intermetallic MnNi (Amm2) by PET-OMat-S (machine-learned potential) → V/N 10.8 Å³ per atom; vs measured: MnNi (P4/mmm): volume = 11.89 Å³/atom (diffraction)
ordered HgS0.5Te0.5 (P3m1), under 1.5 GPa by PBE → V/N 30.8 Å³ per atom
B2 MgAg (Pm-3m) by r2SCAN → V/N 18.0 Å³ per atom; vs measured: volume = 16.85 Å³/atom (diffraction)
intermetallic MgY2NiCu (Cmmm) by revPBE → V/N 21.5 Å³ per atom
ordered W0.75Mo0.25Si2 (P2/m), +1.5% (010) biaxial strain by PET-MAD-S 1.6 (machine-learned potential) → V/N 13.7 Å³ per atom
tungsten titanium oxide (WTiO4) (Cmmm), -0.75% (001) biaxial strain by PBE → V/N 11.0 Å³ per atom
lead zinc sulfide (Pb2ZnS3) (P3m1) by PBE → V/N 29.5 Å³ per atom
ordered CdTe0.25Se0.25S0.5 (Cm) by MS2 → V/N 28.1 Å³ per atom
ordered ZnS0.5Se0.25Te0.25 (P1), P1 ordered phase, 54% dissimilar pairs by Stillinger-Weber (force field) → V/N 22.9 Å³ per atom
intermetallic BaSrBi (I4/mmm), +2% (001) biaxial strain by SevenNet-0 (machine-learned potential) → V/N 44.4 Å³ per atom
rutile TiO2 (P42/mnm), -2.4% uniaxial strain along [001] by PBE+U → V/N 10.9 Å³ per atom; vs measured: unstrained TiO2 (P42/mnm): volume = 10.41 Å³/atom (diffraction)
rutile germanium dioxide (P4_2/mnm), -0.5% (001) biaxial strain by PBE → V/N 9.7 Å³ per atom; vs measured: unstrained GeO2 (P42/mnm): volume = 9.26 Å³/atom (diffraction)
ordered CoAl0.5Ga0.5 (Fm-3m) by r2SCAN → V/N 11.4 Å³ per atom
In2NSb (R3m) by PET-OMat-S (machine-learned potential) → V/N 23.4 Å³ per atom
hafnium tungsten tantalum oxide (HfW2TaO8) (P2/m) by PBEsol → V/N 11.6 Å³ per atom
orthorhombic iron tetraboride by PBEsol → V/N 7.1 Å³ per atom; vs measured: volume = 7.28 Å³/atom (diffraction)